Task: estimate the optB86b-vdW result for orthorhombic ClISn [Pnma].
Answer: energy of formation -0.88 eV/atom

Task: estimate the hybrid DFT (HSE06) result for pyrite-type MgTe2 [Pa-3].
Answer: theoretical band gap 1.87 eV

Task: estimate the r2SCAN+rVV10 result for monoclinic sodium bismuth antimonide (Na2BiSb) [P2_1/c].
Answer: energy of formation -0.39 eV/atom

Task: estimate the hybrid DFT (HSE06) result for orthorhombic thallium aluminum chromium fluoride (TlAlCrF7) [Cmcm].
Answer: theoretical least direct gap 5.16 eV

Task: estimate the r2SCAN+rVV10 result for NaZn4Sb3 [P63/mmc].
Answer: energy of formation -0.16 eV/atom

Q: What does hybrid DFT (HSE06) give for ThClF3 [R-3m]?
A: The net moment is 0.00 μB/atom.

Q: What does r2SCAN+rVV10 give for orthorhombic thallium silver tin telluride (Tl2Ag2SnTe4) [Ibam]?
A: The net moment is 0.00 μB/atom.

Q: What does r2SCAN+U give for monoclinic barium manganese oxide (BaMn3O4) [P2_1]?
A: The density is 4.80 g/cm³.

Q: What does r2SCAN+rVV10 give for CsFe2Se3 [Cmcm]?
A: The energy of formation is -0.82 eV/atom.

In the lab, CeRhAs (Pnma) shows a bulk modulus of 70 GPa (250 K, synchrotron powder XRD in a diamond anvil cell to 2.5 GPa).
Q: What does DFT (r2SCAN) give for CeRhAs [P63mc]?
A: The bulk modulus is 124 GPa.

Experimentally, NaSbSe2 (Fm-3m) has a band gap of 1.3 eV (298 K, approximate).
Q: What does G0W0 with spin-orbit coupling give for monoclinic NaSbSe2 [C2/c]?
A: The theoretical band gap is 1.43 eV.

Task: estimate the DFT (r2SCAN) result for monoclinic As2Ra3S8 [C2/c].
Answer: electronic permittivity by r2SCAN 4.86

Q: What does spin-polarised G₀W₀@HSE06 (with PBEsol+U's spin-orbit coupling added) give for MnO3Ti-II (start: HSE06)?
A: The band gap by G0W0 from HSE06 with spin-orbit coupling is 3.98 eV, the splitting of the conduction edge between the spins by G0W0 from HSE06 with spin-orbit coupling is 0.00 eV and the margin from the conduction edge up to the lowest empty d level by G0W0 from HSE06 with spin-orbit coupling is 0.00 eV.

Task: estimate the DFT (r2SCAN) result for tetragonal V-Co-Rh compound VCoRh [I4mm].
Answer: net moment 0.34 μB/atom

Q: What does DFT (r2SCAN) give for hexagonal Sc-Ni-Tl compound Sc5NiTl3 [P6_3/mcm]?
A: The volume is 22.0 Å³/atom.

Q: What does DFT (r2SCAN) give for orthorhombic rubidium mercury sulfide (Rb2Hg3S4) [Ibam]?
A: The energy of formation is -0.70 eV/atom.

Task: estimate the r2SCAN+rVV10 result for HgTlSi5As3 [P3m1].
Answer: bulk modulus 28 GPa

Q: What does DFT (r2SCAN) give for tetragonal calcium cobalt boride (CaCo2B2) [I4/mmm]?
A: The shear modulus is 85 GPa and the Young's modulus is 204 GPa.

Q: What does r2SCAN+D4 give for rhombohedral AsO3Sc [R3c]?
A: The net moment is 0.00 μB/atom.

Q: What does r2SCANh give for CuFeF6 [R-3]?
A: The theoretical least direct gap is 2.68 eV and the density is 4.04 g/cm³.

Task: estimate the DFT (PBE) result for tetragonal potassium iron arsenide (KFeAs) [P4/nmm].
Answer: net moment 0.00 μB/atom

Task: estimate the DFT (r2SCAN) result for tetragonal EuO4S [I4_1/a].
Answer: energy of formation -2.33 eV/atom

Q: What does DFT (r2SCAN) give for monoclinic OsPS [P2_1/c]?
A: The shear modulus is 134 GPa and the Young's modulus is 326 GPa.

Q: What does r2SCAN+U give for orthorhombic Ba2MnO6Si [Pmc2_1]?
A: The theoretical least direct gap is 2.80 eV.

Q: What does hybrid DFT (HSE06) give for rhombohedral Ge4Se3Te [R-3m]?
A: The theoretical least direct gap is 0.25 eV.

Task: estimate the r2SCAN+rVV10 result for BaSb2N4 [P21].
Answer: volume 18.4 Å³/atom

Q: What does hybrid DFT (HSE06) give for monoclinic lead mercury bromide (Pb3HgBr6) [P2_1/m]?
A: The theoretical band gap is 2.36 eV.

Task: estimate the DFT (r2SCAN) result for tetragonal Ba2Mn3Sb2Te2 [P-4m2].
Answer: net moment 0.56 μB/atom

Task: estimate the the Bethe-Salpeter equation (on r2SCAN's bands) result for RbSrYF6 [P-6].
Answer: binding energy of the lowest singlet exciton by the Bethe-Salpeter equation 1.437 eV, height of the first bright exciton above the lowest singlet 40 meV and height of the lowest singlet exciton above the lowest triplet 151.3 meV

Task: estimate the r2SCAN+U result for triclinic manganese aluminum oxide (Mn7Al2O10) [P1].
Answer: theoretical band gap 1.61 eV

Q: What does DFT (r2SCAN) give for hexagonal titanium tantalum nitride (Ti4TaN5) [P-6m2]?
A: The volume is 9.8 Å³/atom.

Task: estimate the DFT (r2SCAN) result for trigonal rhodium titanium telluride (Rh3TiTe6) [P-31c].
Answer: spin polarisation of the current, negative for the minority spin -14 %